DFT results

## cubic tetracobalt nitride in #221, Cl dopant on a N site, site fraction 1/8
DFT-r2SCAN results
N(E) within ~0.4 eV of EF: 0.828 states/eV per atom
spin polarization around the Fermi energy: -78.99 %
maximum local spin moment: 2.093 μB

## tetragonal Cr2LaSi2C in #123, Sb dopant on a Cr site, site fraction 1/8
DFT-PBEsol results
N(E) within ~0.4 eV of EF: 0.659 states/eV per atom
spin polarization around the Fermi energy: 4.21 %
total magnetic moment per cell: 3.257 μB
maximum local spin moment: 0.642 μB

## La4BiAsSe2 in P2/m, neutral Se vacancy (site 1 of 2), 32-atom cell
DFT-HSE06 results
N(E) within ~0.4 eV of EF: 0.400 states/eV per atom

## monoclinic GaY6Te5 in #12, neutral Y vacancy (site 2 of 2), 36-site supercell
r2SCAN+SOC results
N(E) within ~0.4 eV of EF: 0.369 states/eV per atom

## Zr3Pt5 in P4/mmm
SOGGA results
N(E) within ~0.4 eV of EF: 0.468 states/eV per atom

## cubic AlGaYLa in #216
HISS results
N(E) within ~0.4 eV of EF: 0.324 states/eV per atom

## Heusler InPd2Tm
DFT-r2SCAN results
N(E) within ~0.4 eV of EF: 1.454 states/eV per atom
spin polarization around the Fermi energy: -68.20 %
maximum local spin moment: 1.615 μB

## Y6Pt13Ga4 in Im-3m, Ir substituting for Pt (6-fold site), 1 in 26
DFT-r2SCAN results
N(E) within ~0.4 eV of EF: 0.319 states/eV per atom

## RuFeIr6 in P4/mmm
OFR2 results
N(E) within ~0.4 eV of EF: 0.972 states/eV per atom
maximum local spin moment: 2.874 μB

## double perovskite IrCeSr2O6, neutral Sr-on-Ir antisite defect, 40-site supercell
DFT-HSE06 results
N(E) within ~0.4 eV of EF: 0.051 states/eV per atom
spin polarization around the Fermi energy: -96.47 %
total magnetic moment per cell: 5 μB

## La2BiO2 in I4/mmm, Ta substituting for Bi, 1 in 5
DFT-PBEsol results
N(E) within ~0.4 eV of EF: 0.371 states/eV per atom

## hexagonal tungsten carbide in #187, Fe dopant on a W site, site fraction 1/18
DFT-PBEsol results
remark: doubtful: the average over energy may be far from the value at the Fermi level itself, and can even change the other way
N(E) within ~0.4 eV of EF: 0.170 states/eV per atom

## orthorhombic nickel monosilicide in #59
DFT-PBEsol results
N(E) within ~0.4 eV of EF: 0.281 states/eV per atom

## monoclinic Cu3Ag2Pt in #8, Au dopant on a Pt site, site fraction 1/9
DFT-r2SCAN results
N(E) within ~0.4 eV of EF: 0.310 states/eV per atom

## Sc6Ge2N in Fm-3m
DFT-HSE06 results
N(E) within ~0.4 eV of EF: 0.765 states/eV per atom

## tetragonal Ga2CuSc2 in #127, neutral Cu vacancy, 30-site supercell
r2SCAN+SOC results
N(E) within ~0.4 eV of EF: 0.594 states/eV per atom

## MgAgBi in P4/nmm, Se substituting for Bi, 1 in 8
DFT-HSE06 results
N(E) within ~0.4 eV of EF: 0.196 states/eV per atom

## YNiGe in Pnma, La substituting for Y, 1 in 8
DFT-PBEsol results
N(E) within ~0.4 eV of EF: 0.601 states/eV per atom

## tetragonal Ga2Fe5Si in #139, Hg dopant on a Ga site, 25% Hg-doped
PBEsol+SOC results
N(E) within ~0.4 eV of EF: 1.073 states/eV per atom
total magnetic moment per cell: 15.44 μB
maximum local spin moment: 2.407 μB
maximum absolute m_orb over all atomic sites: 0.050 μB

## orthorhombic Mo5B3 in #69, C dopant on a B site (10-fold site), site fraction 1/12
DFT-r2SCAN results
N(E) within ~0.4 eV of EF: 0.505 states/eV per atom

## cubic spinel Rh2CuO4
r2SCAN+D3(BJ) results
N(E) within ~0.4 eV of EF: 0.683 states/eV per atom
spin polarization around the Fermi energy: -45.38 %
maximum local spin moment: 0.369 μB
experiment: Rh2CuO4 (tetragonally distorted spinel, I41/amd): ordered moment 0.56 μB (powder, for Cu, 4 K, neutron scattering)

## orthorhombic Cu5Pd5Y2 in #47
DFT-PBEsol results
N(E) within ~0.4 eV of EF: 0.332 states/eV per atom

## tetragonal Nb2Sr3O7 in #139
r2SCAN+D3(BJ)-ATM results
N(E) within ~0.4 eV of EF: 0.228 states/eV per atom

## orthorhombic W9VNbTa in #44
optB88-vdW results
N(E) within ~0.4 eV of EF: 0.445 states/eV per atom